Simulation summary

cerium hexaboride (Pm-3m) | PBE+D3 | formation enthalpy -0.5 eV atom⁻¹; vs experiment: formation enthalpy -351.46 kJ/mol (298 K)
KEuPSe4 (P21/m) | vdW-DF3-opt2 | magnetic moment 1.0 μB per atom
isoferroplatinum (Pt3Fe) | HSEsol | formation enthalpy -0.4 eV atom⁻¹; vs experiment: formation enthalpy -82.6 kJ/mol (give or take 0.024)
cesium antimony bromide (P-3m1) | r²SCAN | calculated energy band gap 2.1 eV; vs experiment: optical gap 2.52 eV (powder, absorption edge)
In5RhCe (P4/mmm) | HSE | atomic volume 24 Å³/atom
calcite-type cobalt carbonate | r2SCAN+rVV10 | aggregate shear modulus 62.8 GPa | aggregate Young's modulus 164 GPa | isotropic Poisson's ratio 0.307 | C11 275 GPa | C12 123 GPa | C13 90.8 GPa
ZnHoCsTe3 (Cmcm) | r2SCAN0 | formation enthalpy -1.4 eV atom⁻¹
Li2ZrF6 (P-31m) | revPBE | atomic volume 12 Å³/atom; vs experiment: volume 11.09 Å³/atom (diffraction)
B2 thallium bromide | HSE06, corrected for spin-orbit coupling | calculated energy band gap 2.1 eV; vs experiment: band gap 2.68 eV (CsCl type, indirect)
Rb3Sb2Br9 (P-3m1) | BEEF-vdW | atomic volume 40 Å³/atom; vs experiment: volume 37.89 Å³/atom (diffraction)
ytterbium(II) chloride (Pbca) | SCAN | lattice constant a 6.635 Å | cell length b 13.084 Å | lattice parameter c 6.861 Å; vs experiment: a = 6.7, b = 13.18, c = 6.96 Å (diffraction, on the paper's own axes)
A15 niobium-germanium | PBE+D3 | formation enthalpy -0.3 eV atom⁻¹
rocksalt uranium monoxide | revTPSS | magnetic moment 0.9 μB per atom
cubic Hf3N4 (I-43d) | HSEsol | atomic volume 10 Å³/atom; vs experiment: volume 10.75 Å³/atom (diffraction)
Pb2Nb2O15Se4 (C2/c) | vdW-DF3-opt2 | formation enthalpy -1.6 eV atom⁻¹
FeB-type NiY (Pnma) | LDA | formation enthalpy -0.4 eV atom⁻¹
alpha-IrV | optB86b-vdW | lattice constant a 5.787 Å | cell length b 6.713 Å | lattice parameter c 2.797 Å; vs experiment: a = 5.791, b = 6.756, c = 2.796 Å (diffraction, on the paper's own axes)
GdB6 (Pm-3m) | r²SCAN | cohesive energy (Ec) 6.38 eV atom⁻¹
antifluorite potassium sulfide | optB88-vdW | atomic volume 33 Å³/atom; vs experiment: volume 33.65 Å³/atom (diffraction)
zirconium tin carbide MAX phase (P63/mmc) | r2SCAN+D3 | formation enthalpy -0.9 eV atom⁻¹
perovskite rubidium cobalt fluoride | LAK | formation enthalpy -2.8 eV atom⁻¹
NaInTe2 (I4/mcm) | r2SCAN+D3 | atomic volume 31 Å³/atom; vs experiment: volume 31.53 Å³/atom (diffraction)
Mn2Al3Si3O11(OH)3 (P21/m) | r2SCANh | aggregate shear modulus 85.7 GPa | aggregate Young's modulus 215 GPa | isotropic Poisson's ratio 0.256 | C11 235 GPa | C12 95.8 GPa | C13 87.8 GPa
sodium peroxide (P-62m) | RPBE | formation enthalpy -0.9 eV atom⁻¹; vs experiment: formation enthalpy -510.9 kJ/mol (298 K)